Computed values

- CrMnCa2O6 [P2_1/c]: r²SCAN atomic volume 10 A^3/atom
- Sr3SiO3 [I-42m]: r²SCAN atomic volume 18 A^3/atom
- Ac2BaSeF6 [P-3m1]: r2SCANh atomic volume 19 A^3/atom
- TlCa3 [Fm-3m]: r²SCAN atomic volume 33 A^3/atom
- Mn4K2GeTe3 [Amm2]: r2SCAN+rVV10 atomic volume 27 A^3/atom
- CuBi2PbO5 [P-1]: r²SCAN atomic volume 17 A^3/atom
- ZnBe5Zr3 [P-62m]: r²SCAN atomic volume 14 A^3/atom
- FeLiP2O7 [C2]: PBE+U atomic volume 11 A^3/atom [experiment: FeLiP2O7 (P21): volume = 11.51 Å³/atom (diffraction)]
- RuKAs [P4/nmm]: r²SCAN atomic volume 30 A^3/atom
- Zn2SrSb2 [P-3m1]: GGA-PBE atomic volume 28 A^3/atom [experiment: volume = 27.06 Å³/atom (diffraction)]
- V7O5 [I4/mmm]: r²SCAN atomic volume 10 A^3/atom
- Rb2MgC2O6 [R-3m]: r2SCAN+rVV10 atomic volume 13 A^3/atom
- Na3SeS2 [P-62m]: r2SCAN+rVV10 atomic volume 23 A^3/atom
- Mn2OSe [I-42d]: r2SCAN+rVV10 atomic volume 17 A^3/atom
- FeGa2O4 [Fd-3m]: r2SCAN+rVV10 atomic volume 10 A^3/atom
- SnBeNa2S4 [I-42m]: r2SCAN+rVV10 atomic volume 20 A^3/atom
- guanajuatite (Bi2Se3): r2SCAN+rVV10 atomic volume 29 A^3/atom [experiment: volume = 28.11 Å³/atom (diffraction)]
- Ni2O3H [C2/m]: r2SCAN+U atomic volume 9 A^3/atom
- Cd3Mg2S5 [R3m]: r2SCAN+rVV10 atomic volume 24 A^3/atom
- SrK2Te2 [P-3m1]: r2SCAN+rVV10 atomic volume 40 A^3/atom
- S2O7I3Cl3 [P1]: r2SCAN+D4 atomic volume 24 A^3/atom
- MnCo3N4 [I-42m]: r²SCAN atomic volume 10 A^3/atom
- LaSeI [Pmmn]: GGA-PBE atomic volume 46 A^3/atom
- Fe2BrF5 [Imm2]: r2SCAN+rVV10 atomic volume 15 A^3/atom
- K3LiCu2As2 [C2/m]: HSE atomic volume 26 A^3/atom
- AlV2B2 [Cmmm]: r²SCAN atomic volume 10 A^3/atom
- Ag2RuSbO6 [R-3]: r²SCAN atomic volume 13 A^3/atom
- AlLiRb2F6 [P4/mmm]: r2SCAN0 atomic volume 14 A^3/atom
- UH6B [P-3m1]: GGA-PBE atomic volume 9 A^3/atom
- Cu2CaS2 [P-3m1]: HSE atomic volume 18 A^3/atom
- HgMn2O4 [I41/amd]: r²SCAN atomic volume 12 A^3/atom
- BiPtLaSb [P4/nmm]: r²SCAN atomic volume 27 A^3/atom